Computed values

According to G₀W₀@r2SCAN, InSb2S4Cl (space group C2/m) (on the r2SCAN+rVV10 structure) has a calculated electronic band gap of 2.36 eV. Measurements on InSb2S4Cl (C2/m) find a band gap of 1.8 eV (UV-vis diffuse reflectance).

According to TASK, Tl$_4$Ta$_2$S$_{11}$ (space group P$\bar{1}$) (on the r2SCAN+rVV10 structure) has a calculated electronic band gap of 1.96 eV.

According to HISS, karrooite (MgTi2O5) (space group Cmcm) (on the r2SCAN structure) has a calculated E$_g$ (direct) of 5.34 eV. Experimentally, it has a band gap of 3.4 eV (pseudobrookite).

At the HSE06 level, crednerite CuMnO$_2$ shows an a-axis length of 5.680 angstrom, a b of 2.875 angstrom, a unit cell dimension c of 5.876 angstrom and an angle β between lattice vectors a and c of 104.09 deg. Measurements on it find a = 5.592, b = 2.883, c = 5.892 Å (on the paper's own axes).

At the G₀W₀@HSE06 level, TiOBr (space group Pmmn) (on the r2SCAN+U+rVV10 structure) shows a calculated electronic band gap of 2.83 eV. In the lab, it shows a band gap of 1.65 eV (bulk).

According to PBEsol, Cs$_2$CuNbSe$_4$ (space group Fddd) has an a-axis length of 5.724 angstrom, a b of 14.453 angstrom and a unit cell dimension c of 25.179 angstrom. Experimentally, it has a = 5.804, b = 14.486, c = 25.418 Å (293 K, diffraction, on the paper's own axes).

At the BLYP level, FeBr2 (space group P-3m1) (remark: it relaxed far from the starting structure) shows an E$_{form}$ of -0.49 eV per atom. Measurements on it find a formation enthalpy of -251 kJ/mol (298 K).

According to revPBE+D3, Nb (space group Im$\bar{3}$m) has a V/N of 17.0 Å³/atom. Measurements on Nb (Im-3m) find a volume of 17.98 Å³/atom (diffraction).

According to vdW-DF-cx, CuFeS$_2$ (space group I$\bar{4}$2d) (remark: without LO-TO splitting) has a highest phonon wavenumber at q = 0 (without LO–TO splitting) of 379 cm^-1.

According to SCAN, B1 HfN has an a-axis length of 4.507 angstrom. In the lab, HfN (Fm-3m) shows a = 4.526 Å (cubic).

According to PBE+D3, Y$_3$Ga$_5$O$_{12}$ (space group Ia$\bar{3}$d) has an incompressibility of 161 GPa. In experiments on it, the bulk modulus is 175 GPa (garnet, single crystal, from measured elastic constants, Brillouin scattering).

At the r2SCAN-L level, monoclinic Ga$_2$S$_3$ shows a V/N of 22.0 Å³/atom. As measured, Ga2S3 (Cc) has a volume of 21.34 Å³/atom (294 K, diffraction).